Computed values

Crystal	Space group	Theory	Mean atomic volume [Å³/atom]	experimental value
AlLaO3	C2/m	r2SCAN	18.8	AlLaO3 (Pm-3m): volume 11.11 Å³/atom (diffraction)